DFT results

| Formula | Space group | Functional | Result | lab value |
|---|---|---|---|---|
| KLiHgCl4 | Ama2 | HSE06 | calculated minimum direct band gap 4.28 eV | - |
| FeAsO4 | I4_1md | r2SCAN+U | volume 10 Å³ per atom | FeAsO4 (P21/c): volume = 12.36 Å³/atom (diffraction) |